Q: What does r2SCAN+D4 give for a 2D sheet of boron monoselenide (BSe) (space group P3̄m1) (number of layers: 3)?
A: The effective mass of electrons is 0.33 m0.

Task: estimate the r2SCAN meta-GGA result for BeMg2Te2Se (space group Cm).
Answer: effective mass of electrons 0.25 m0

Q: What does HSE12 give for a 2D sheet of InSbS (space group Cm) (1-layer slab)?
A: The effective mass of electrons is 0.63 m0.

Task: estimate the DFT (PBEsol) result for Ba₂Ti₃Se₈ (space group C2/m) (remark: doubtful: the gap is so narrow that the bands may be inverted).
Answer: effective mass of electrons 0.57 m0

Task: estimate the r2SCAN meta-GGA result for Fr₂Se₃ (space group Cmc2₁).
Answer: effective mass of electrons 0.53 m0

Task: estimate the r2SCAN meta-GGA result for CsLiCu₂Br₄ (space group I222).
Answer: effective mass of electrons 0.56 m0

Q: What does r2SCAN meta-GGA give for NaScP2O7 (space group C2) (remark: doubtful)?
A: The effective mass of electrons is 3.15 m0.

Q: What does HISS give for a 2D sheet of W₃Mo₂S₅Se₅ (space group Cm) (number of layers: 2)?
A: The effective mass of electrons is 0.35 m0.

Q: What does DFT (PBEsol) give for SrSiV₂O₈ (space group P3̄) (remark: doubtful)?
A: The effective mass of electrons is 3.43 m0.

Task: estimate the r2SCAN+D3(BJ) result for bismuthinite (bismuth sulfide).
Answer: effective mass of electrons 0.49 m0
Measurements on Bi2S3 (Pnma) find an electron mass of 0.76 m_e (polycrystal, 3.4e+19 carriers per cm³, 295 K).

Task: estimate the HSE06 hybrid DFT result for Li3Nb2VCo3Al3 (space group Cc).
Answer: effective mass of electrons 1.75 m0

Task: estimate the r2SCAN meta-GGA result for CdZn₃S₂Te₂ (space group P3m1).
Answer: effective mass of electrons 0.15 m0

Task: estimate the DFT (PBEsol) result for Ag₃AuS₂ (space group Ibam) (remark: doubtful: it relaxed to a cell whose proportions differ from the given one's by over 8%).
Answer: effective mass of electrons 0.19 m0

Task: estimate the OFR2 result for YZnPS (space group R-3m) (remark: doubtful).
Answer: effective mass of electrons 0.19 m0

Task: estimate the DFT (PBEsol) result for Au₃TaS₄ (space group P4̄3m).
Answer: effective mass of electrons 0.22 m0

Task: estimate the DFT (PBEsol) result for GaAl₄As₃Sb₂ (space group I4̄m2).
Answer: effective mass of electrons 0.11 m0

Task: estimate the r2SCAN meta-GGA result for Cd₃Zn₂TeSe₄ (space group Cm).
Answer: effective mass of electrons 0.10 m0

Q: What does DFT-LDA give for BaN₃Cl (space group P2₁/m)?
A: The effective mass of electrons is 0.97 m0.

Task: estimate the r2SCAN+D4 result for a 2D sheet of SrH₂S₂ (space group P3̄m1) (number of layers: 2).
Answer: effective mass of electrons 0.71 m0

Task: estimate the TM result for YNbSe₄ (space group I4₁/a).
Answer: effective mass of electrons 1.10 m0

Q: What does DFT (PBEsol) give for FrMnBr₃ (space group P6₃/mmc) (remark: not the ground state)?
A: The effective mass of electrons is 1.37 m0.

Task: estimate the r2SCAN meta-GGA result for Ga₅P₄As (space group I4̄m2) (remark: doubtful).
Answer: effective mass of electrons 0.30 m0

Q: What does MGGAC give for Ba₂PbF₆ (space group Immm)?
A: The effective mass of electrons is 0.92 m0.

Task: estimate the DFT-LDA result for NbSe2Cl2 (space group P-1).
Answer: effective mass of electrons 1.20 m0